Calculated properties

Crystal	Symmetry	System	experiment	Functional	Remark	Result
orthorhombic AsO8PV2	Amm2	-	-	revTPSS	-	net magnetic moment 0.33 μB/atom
A-type Y2O3	P-3m1	-	-	vdW-DF-C09	-	mean electron effective mass 0.78 m_e
orthorhombic GeSc2Se2Te2	Imm2	(100) surface, d_slab = 5.6 Å	-	PBE	-	electron affinity 4.05 eV
monoclinic CoFeLi2O4	C2/m	-	-	PBEsol	-	formation energy -1.61 eV/atom
HfZrSi2O8	I-4	-	-	MACE-MPA-0+D3(BJ) (machine-learned potential)	-	formation energy -3.34 eV/atom
CuPt-ordered In2SbAs	R3m	-	InAs0.50Sb0.50 (alloy, zinc blende, F-43m): band gap = 0.11 eV (film, 5 K, magneto-infrared transmission)	RPBE	-	calculated band gap 0.00 eV
GaInSeTe	-	nanosheet	-	WC	doubtful	ionization energy 5.07 eV
Au	-	thin (110)-oriented layer, thickness ~13 Å, Pt replacing the outermost Au atoms	-	LDA	-	density of states within about 0.2 eV of the Fermi level 0.613 states/eV per atom
tetragonal O6ReTc	P4/mmm	neutral antisite Re on the Tc sublattice (Re_Tc), relative to the pure elements, supercell of 32 atoms	-	PBEsol	doubtful	formation energy -0.57 eV
cubic ordered AlSb0.25As0.75	P-43m	-	-	PET-MAD-S 1.6 (machine-learned potential)	-	volume 24.5 Å³/atom
monoclinic ordered Al1.5Ga0.5O3	Cm	-	-	PET-OMAD-S (machine-learned potential)	-	volume 9.8 Å³/atom
MgIn2	C2/m	-	-	r2SCAN+D3(BJ)	-	density of states within about 0.2 eV of the Fermi level 0.374 states/eV per atom; mean Fermi velocity 12.43 10⁵ m/s
SnGe5Si2	P3m1	As substituting for Sn, 1 in 4	-	PBEsol	-	substitution energy 0.11 eV
Se6TaTi2	-	P dopant on a Se site (P_Se) (next to 3 Ti) in a sheet, P doping level: 5.56%	-	r2SCAN	-	work function 5.21 eV
B1 SeSr	-	neutral Sr vacancy (V_Sr), calculated in a cell of 32 atoms	undoped SeSr (NaCl type, Fm-3m): optical gap = 3.73 eV (300 K, absorption edge)	r2SCAN	doubtful: the moment doesn't fit the electron count, so bands are partly filled on this k-mesh	calculated widest gap near the Fermi level 2.767 eV; calculated gap between filled and empty levels 0.000 eV
GeNi	-	thin (001)-oriented layer, thickness ~12 Å, Si replacing the outermost Ge atoms	-	r2SCAN	-	density of states within about 0.2 eV of the Fermi level 0.397 states/eV per atom
monoclinic Al2GaIn3N6	C2/m	-	-	PBE	doubtful	mean electron effective mass 0.30 m_e
orthorhombic B4ScTa	Pmmm	neutral H at an interstitial site (H_i), relative to the pure elements, supercell of 24 atoms	-	SCAN	doubtful: it includes the strain energy of another functional's geometry	formation energy 1.51 eV
beta-Sn	I41/amd	(110) surface, 12.6 Å film	-	PBE	-	mean distance to the nearest neighbour 3.050 Å; distance between the film's outermost nuclei 10.52 Å; shortest distance between two atoms 3.028 Å
trigonal Al3NiPt	P3m1	-	-	WC	-	calculated band gap 0.00 eV
ramsdellite MnO2	Pnma	-	formation enthalpy = -520.1 kJ/mol (orthorhombic, 298 K)	r2SCAN	not the ground state; doubtful: it includes the strain energy of another functional's geometry	formation energy -1.98 eV/atom
Ge2SnSiO8	P1	neutral Si-on-Ge antisite (site 1 of 2), 36-atom cell, from the pure elements	-	r2SCAN	-	formation energy -3.74 eV
rhombohedral P3Sn	R-3m	(10-11) surface, d_slab = 10.9 Å	-	r2SCAN	-	calculated band gap 0.00 eV
AlCu	R-3m	neutral Al-on-Cu antisite, 32-atom cell, Al-rich	-	MACE-MPA-0 (machine-learned potential)	-	formation energy 0.12 eV
monoclinic AlInO3	C2/m	neutral antisite Al on the In sublattice (Al_In), relative to the pure elements, supercell of 30 atoms	-	SevenNet-0 (machine-learned potential)	-	formation energy -2.99 eV
WZrSi2	Pmc21	(010) surface, 10.0 Å film	-	r2SCAN	-	surface energy 1.89 J/m2
S2Sc2Se	-	nanosheet	-	HSE06	-	ionization energy 6.97 eV
triclinic GeN4O2Si2Ti	P1	-	-	PBEsol	-	highest zone-centre vibration of the computed cell 979.4 cm⁻¹; energy of mixing from GeSiN2O and TiSiN2O in the Cc structure 9.914 meV/atom
trigonal Pd3PtTe4	P-3m1	(10-10) surface, d_slab = 3.6 Å	-	PBEsol	-	calculated band gap 0.00 eV
trigonal AsGaInP	P3m1	neutral antisite Ga on the In sublattice (Ga_In), calculated in a cell of 36 atoms	-	PBE0@PBE	-	calculated widest gap near the Fermi level 1.562 eV; calculated gap between filled and empty levels 1.562 eV
tetragonal ordered Zr0.5Ti0.5O2	I-4m2	(100) surface, d_slab = 7.8 Å	bulk Zr0.5Ti0.5O2 (alloy, Pbcn): band gap = 3.65 eV (diffuse reflectance at room temperature)	HSE03	-	calculated band gap 4.32 eV
orthorhombic B6Cr2Th	Immm	-	-	PET-MAD-S 1.6 (machine-learned potential)	-	shear modulus (Hill average) 165.6 GPa; Young's modulus (Hill average) 393.1 GPa; Poisson's ratio (Hill average) 0.187